{"compound": "Sn3O4", "space_group": "P21/c", "system": "Li substituting for Sn (3-fold site), 8.33% Li", "method": "rVV10", "theoretical maximum gap around the Fermi energy [eV]": 1.667, "theoretical electronic gap between occupied and empty levels [eV]": 0.000, "measured": "Sn3O4 (P21/c): band gap = 2.61 eV (nanostructure, diffuse reflectance)"}
{"compound": "Ca4F2O3", "space_group": "C2/m, monoclinic", "method": "PBEsol", "effective mass of electrons [m0]": 0.52}
{"compound": "VSe2", "space_group": "R3m", "method": "rVV10", "mean atomic volume [Å3/atom]": 20.9}
{"compound": "Hg7Se2Te5", "space_group": "P1, triclinic", "system": "Sb dopant on a Hg site (site 5 of 7), 1 of 14 replaced", "method": "r2SCAN", "theoretical maximum gap around the Fermi energy [eV]": 0.202, "theoretical electronic gap between occupied and empty levels [eV]": 0.000}
{"compound": "WPd3Cu2", "space_group": "P4/mmm", "system": "(110) surface, 3.9 Å film", "method": "HSE06", "remark": "doubtful: it includes the strain energy of another functional's geometry", "surface energy σ [J/m2]": 1.81}
{"compound": "AlCa2Zn3", "space_group": "P6_3/mmc, hexagonal", "method": "OFR2", "density of states within about 0.4 eV of the Fermi energy [states/eV per atom]": 0.381}
{"compound": "GeLaRu", "space_group": "P4/nmm, tetragonal", "system": "(100) surface plane, slab thickness = 12.9 Å", "method": "PBEsol", "WF [eV]": 3.31}
{"compound": "Sn3Y5", "space_group": "I4/mcm, tetragonal", "system": "(101) surface plane, slab thickness = 13.5 Å", "method": "r2SCAN", "surface energy σ [J/m2]": 0.99}
{"compound": "S", "space_group": "P3221", "system": "Ag substituting for S, 1 in 54", "method": "PBEsol", "cell spin magnetic moment [μB]": 1, "largest atomic spin magnetic moment [μB]": 0.135}
{"compound": "Ca2O4Pt", "space_group": "Pbam, orthorhombic", "system": "(100) surface plane, slab thickness = 11.4 Å", "method": "HSE06", "theoretical E_g [eV]": 1.62}
{"compound": "H2Sr2Te", "space_group": "I4/mmm, tetragonal", "method": "PET-OMAD-S+D3(BJ) (machine-learned potential)", "enthalpy of formation [eV/atom]": -1.13}
{"compound": "TaSnSe2", "space_group": "P63/mmc", "method": "PBEsol", "remark": "without LO-TO splitting", "highest optical phonon frequency at Γ [cm-1]": 282}
{"compound": "GaPtSi", "space_group": "P4/nmm, tetragonal", "system": "(101) surface plane, slab thickness = 10.1 Å", "method": "HSE06", "remark": "doubtful: it includes the strain energy of another functional's geometry", "surface energy σ [J/m2]": 1.03}
{"compound": "Al4InSr2Zn3", "space_group": "P-4m2, tetragonal", "method": "HSE06", "density of states within about 0.4 eV of the Fermi energy [states/eV per atom]": 0.278}
{"compound": "BBiS4Sr", "space_group": "C2/m, monoclinic", "method": "TASK", "directionally averaged hole effective mass (harmonic mean) [m0]": 0.667}
{"compound": "Ag4LaMg8", "space_group": "I4/mmm, tetragonal", "method": "r2SCAN-L", "density of states within about 0.4 eV of the Fermi energy [states/eV per atom]": 0.530}
{"compound": "As2BiCd2O10Sb", "space_group": "P1, triclinic", "method": "r2SCAN", "effective mass of electrons [m0]": 1.15}
{"compound": "Ga4PdSc5", "space_group": "P4/mmm, tetragonal", "system": "(110) surface plane, slab thickness = 9.4 Å", "method": "r2SCAN+SOC", "WF [eV]": 3.82}
{"compound": "ordered Hf0.5Ti3.5CN", "space_group": "Pmm2, orthorhombic", "system": "neutral C vacancy (site 1 of 2), 36-site supercell, all Δμ = 0 relative to the elemental phases", "method": "PET-OMat-S (machine-learned potential)", "formation energy [eV]": 2.52}
{"compound": "Ga4PdSr2Zn3", "space_group": "C222, orthorhombic", "method": "OFR2", "density of states within about 0.4 eV of the Fermi energy [states/eV per atom]": 0.411}
{"compound": "Mo3TiV8", "space_group": "P3m1, trigonal", "system": "Nb dopant on a vanadium site (site 1 of 4), 1 of 24 replaced", "method": "BEEF-vdW", "remark": "doubtful: it includes the strain energy of another functional's geometry", "substitutional energy [eV]": 0.59}
{"compound": "SrMg2Zn2In2", "space_group": "R-3m", "system": "(11-20) surface, 4.6 Å film", "method": "PBEsol", "surface energy σ [J/m2]": 0.71}
{"compound": "Ge2In3RuY3", "space_group": "P-62m, hexagonal", "method": "PBEsol+DMFT", "max. long-lived d moment (PM state) [μB]": 0.054, "max. d-shell μ_inst [μB]": 1.451, "quasiparticle mass enhancement 1/Z": 1.037}
{"compound": "AgBrCl", "space_group": "Cm, monoclinic", "system": "atomically thin sheet, 1L", "method": "HSE06+D3(BJ)", "remark": "doubtful", "WF [eV]": 6.63}